Computed values

PdRuSi (palladium ruthenium silicide) (space group P-62m), +1% biaxial strain parallel to (0001) | PBE | magnetic moment per atom: 0.00 μB/atom
bromargyrite (AgBr) | GFN1-xTB (tight binding) | volume: 25.1 Å³/atom [experiment: volume 24.04 Å³/atom (diffraction)]
Sr₃TiV₂O₉ (strontium titanium vanadium oxide) (space group P-3m1) | r²SCAN | largest local spin magnetic moment μ_spin: 1.610 μ_B
BaPbSn₂O₆ (barium lead tin oxide) (space group P4/mmm) | PBE | B_0: 140 GPa
NiPtS₂ (nickel platinum sulfide) (space group P-3m1) | LAK | N(E) within ~0.2 eV of E_F: 0.589 states/eV per atom | Fermi velocity averaged over the Fermi surface: 3.341 10⁵ m/s
ordered In₀.₅Al₁.₅O₃ (space group R3) | GW (G0W0@PBE) | theoretical E_g: 5.56 eV
GaSbPAs (space group R3m) | PBEsol | volume: 26.6 Å³/atom
wurtzite Si₀.₅Ge₀.₅ | PBE+SOC | theoretical minimum direct band gap: 0.420 eV
ordered W₀.₅Mo₀.₅S₁.₂₅Se₀.₇₅ (space group Cm) | PET-MAD-S 1.6+D3(BJ) (machine-learned potential) | volume: 19.0 Å³/atom
Mg₃Zn₂CdS₃Se₃ (space group P31m), uniaxial strain ε = +1.2% along [0001] | PBEsol | lattice parameter a: 7.006 Å | c-axis length: 6.634 Å | theoretical density: 3.822 g/cc | average nearest-neighbor distance ⟨d_NN⟩: 2.414 Å | shortest bond length from Se to its first coordination sphere: 2.440 Å | d_max from Se to its first coordination shell: 2.624 Å
L21-TiNi₂Al | r²SCAN | N(E) within ~0.2 eV of E_F: 0.812 states/eV per atom | Fermi velocity averaged over the Fermi surface: 3.256 10⁵ m/s
In₂GeSiO₇ (space group Cm), +2% biaxial strain parallel to (010), zero out-of-plane strain | r²SCAN (remark: doubtful) | directionally averaged hole effective mass (harmonic mean): 1.839 mₑ
ordered In₀.₅Ga₀.₅Se, freestanding sheet, biaxial in-plane strain ε = -0.75% | optB86b-vdW (remark: doubtful) | E_vac − E_VBM: 5.91 eV
ScGa₃O₆ (scandium gallium oxide) (space group Cm) | PBEsol | heat of formation: -2.29 eV per atom
Sc₂LaAlO₆ (scandium lanthanum aluminum oxide) (space group R3), at 12 GPa | HSE06 | theoretical minimum direct band gap: 6.012 eV
Hf₂Ti₃MoN₆ (hafnium titanium molybdenum nitride) (space group Cm) | SevenNet-0 (machine-learned potential) | G_H: 86.56 GPa | Hill-averaged Young's modulus: 233.6 GPa | ν_H: 0.349 | longitudinal wave velocity of the polycrystalline aggregate: 6.438 km/s | shear sound speed (polycrystalline): 3.096 km/s | Debye temperature Θ_D from the average sound velocity: 474.3 K
Ga5P2As3 (space group R3m), +1.5% uniaxial strain along [11-20] | PBEsol | electron band mass: 0.06 mₑ
CuTlO₂ (copper thallium oxide) (space group P4/mmm), optimized at 12 GPa from an initial P4/mmm cell | PBE+D4+U (remark: doubtful) | N(E) within ~0.2 eV of E_F: 0.301 states/eV per atom
ordered HfS₁.₅Se₀.₅ (space group P3m1) | rVV10 | theoretical E_g: 0.69 eV
kawazulite (Bi₂SeTe₂) | rev-vdW-DF2 (remark: without LO-TO splitting) | highest-frequency Γ mode without LO–TO splitting: 146 cm⁻¹ [experiment: highest zone-centre phonon 155 cm⁻¹ (at 10 K, by Raman scattering, on a single crystal)]
GaAl₂As₃ (gallium aluminum arsenide) (space group P3m1) | PBE | theoretical minimum direct band gap: 1.166 eV
rhombohedral BiFeO3 (space group R3c) | PBEsol (remark: doubtful: it includes the strain energy of another functional's geometry) | heat of formation: -1.34 eV per atom
CaPbTi₂O₆ (calcium lead titanium oxide) (space group P4/mmm) | PBE | theoretical minimum direct band gap: 1.615 eV
ordered NbS₀.₅Se₁.₅ (space group P-3m1), same cell size and shape as Mo₂SSe₃ | PBE+D3(BJ) (remark: doubtful) | N(E) within ~0.4 eV of E_F: 0.740 states/eV per atom